Al2O3 (P63/mmc) by LC-ωPBE => volume 9 Å³ per atom; vs measured: Al2O3 (R-3c): volume 8.50 Å³/atom (diffraction)